First-principles data

Crystal; Symmetry; System; Functional; Theoretical min. direct gap [eV]; measured
Ta2S5; Pmmn; -; LAK; 1.540; -
GaAl2Sb3; P3m1; -1.2% uniaxial strain along [0001]; DFT-PBE; 0.280; -
Cd4Se3Te; P3m1; under uniaxial strain of -3% in the [0001] direction; DFT-HSE06; 1.104; -
GaAl3N4; P-43m; -; HSE06@PBE; 4.683; Al0.75Ga0.25N (alloy, wurtzite, P63mc): band gap = 5.25 eV (film, 300 K, deep-UV photoluminescence)
zinc-blende boron phosphide; F-43m; uniaxial strain ∥ [111]: +3%, transverse dimensions constant; DFT-PBE; 2.906; BP (F-43m): smallest direct gap = 4.25 eV (film, photo- and electroreflectance)
GeSi4C5; P3m1; -; HSE06@PBE; 3.795; -
MgS; P63mc; -; DFT-PBE; 3.382; -
Mo2SSe2Te; P21/m; -; HSE06@PBE; 1.762; -
stannite-type SnHgCu2Se4; -; uniaxial strain ∥ [001]: +4.5%, transverse dimensions constant; r2SCAN0; 1.031; unstrained SnHgCu2Se4 (stannite, I-42m): band gap = 0.17 eV (300 K, direct)
cubic titanium dioxide; Fm-3m; -; DFT (LDA); 1.816; TiO2 (anatase, I41/amd): smallest direct gap = 3.5 eV
Al3ScO6; R3; -; DFT-HSE06; 7.199; -
MoLaCdTlO6; F-43m; -; AM05; 2.015; -
AlBN2; P-62m; -; HSE06@PBE; 4.043; -
2H-tin disulfide; -; applied [1-100]–[0001] shear of +5.4%; PBE0; 3.388; unstrained SnS2 (CdI2 type (C6), P-3m1): smallest direct gap = 2.88 eV (direct transition, optical absorption)
potassium aluminate (KAlO2); Fd-3m; -; HSE06@PBE; 4.614; -
MoWO6; P4/mmm; -; r2SCAN+rVV10; 0.559; -
ZnHg2Te3; C2; biaxial ε_∥ = -1%, (001) plane; RPBE+D3; 0.859; -
ZrHf3O8; Amm2; under uniaxial strain of +3% in the [001] direction; BLYP; 4.363; -
SnGe3Si2N8; Imm2; biaxial ε_∥ = -1%, (001) plane; DFT-PBE; 2.367; -
InGaAlP3; Cm; -4.5% uniaxial strain along [010], other dimensions held; DFT-PBE; 1.318; -
AgCuB2H8; P3m1; -; r2SCANh; 3.668; -
Rb6OBr4; R-3c; -; HSE06+D3(BJ); 2.635; -
Ga5InTe5Se; -; 2D sheet, +2.25% in-plane biaxial strain; DFT-PBE; 1.209; -
calcite calcium carbonate; -; -; HSE06@PBE; 7.397; -
6H-silicon carbide; P63mc; initial space group P63mc; DFT-PBE; 3.121; SiC (3C, F-43m): smallest direct gap = 6.0 eV (298 K)
InGa2Al3As6; Cm; -; DFT-PBEsol; 0.638; -
SnCdO2; P4mm; -; TPSS; 1.165; -
zinc-blende aluminum phosphide; -; biaxial ε_∥ = -0.5%, (110) plane; DFT-HSE06; 4.251; unstrained AlP (F-43m): smallest direct gap = 3.62 eV (experimental value from Madelung's handbook)
Hf2Si3C5; P3m1; -; HSE06@PBE; 2.152; -
Na2H2OTe; Pm; under uniaxial strain of -3% in the [010] direction; HSE06@PBE; 2.358; -
SnGeSiO6; P2; -; PBE0@PBE; 5.321; -
TlCl; Fm-3m; +0.75% uniaxial strain along [001]; HSE06@PBE; 3.304; unstrained TlCl (CsCl structure, Pm-3m): smallest direct gap = 3.41 eV (4.2 K, X6+ to X6-)